Calculated properties

## O8 Ti1 V2 W1 (Pm, #6)
PW91 results
volume per atom: 11 Å³/atom

## B4N3P (Cm), +0.75% biaxial strain in the (001) plane
r²SCAN results
volume per atom: 7 Å³/atom

## Ba1 Ca1 Nb2 O6 (Pmm2, #25)
MACE-MPA-0 (machine-learned potential) results
volume per atom: 14 Å³/atom

## InAl3O6 (R3)
MACE-MPA-0+D3(BJ) (machine-learned potential) results
volume per atom: 10 Å³/atom

## Ga2 Ge1 Sn1 Ti2 (P4mm, #99)
GGA-PBEsol results
volume per atom: 18 Å³/atom

## Al2 Ga1 N3 (C222, #21), +1% biaxial strain in the (100) plane
r²SCAN results
volume per atom: 11 Å³/atom

## beta-Ta (P42/mnm)
PET-OMat-S (machine-learned potential) results
volume per atom: 19 Å³/atom
lab value: Ta (P-421m): volume 18.44 Å³/atom (295 K, diffraction)

## O4 Ru1 W1 (P-6m2, #187)
PBE+D3(BJ) results
volume per atom: 12 Å³/atom

## As2 Ga1 In1 (Pm, #6)
PBE+D3(BJ) results
volume per atom: 26 Å³/atom

## I2 O1 Te1 V2 (P4mm, #99), at 8 GPa
rev-vdW-DF2 results
volume per atom: 20 Å³/atom

## Li1 Sb1 Se2 (Pmmm, #47)
PET-OMat-S (machine-learned potential) results
volume per atom: 23 Å³/atom

## Sn (Ia-3)
PET-OMAD-S (machine-learned potential) results
volume per atom: 31 Å³/atom
lab value: Sn (I41/amd): volume 27.05 Å³/atom (diffraction)

## S3 Se3 Sn2 W1 (P3m1, #156)
rev-vdW-DF2 results
volume per atom: 23 Å³/atom

## Pt2Ni6GeSi3 (Pm)
SevenNet-l3i5 (machine-learned potential) results
remark: doubtful: it relaxed to a cell whose proportions differ from the given one's by over 8%
volume per atom: 12 Å³/atom

## W3TeO12 (Pmmm)
GGA-PBE results
volume per atom: 14 Å³/atom

## Nb1 Si6 Ta2 (C222, #21), at 2.5 GPa
GGA-PBE results
volume per atom: 14 Å³/atom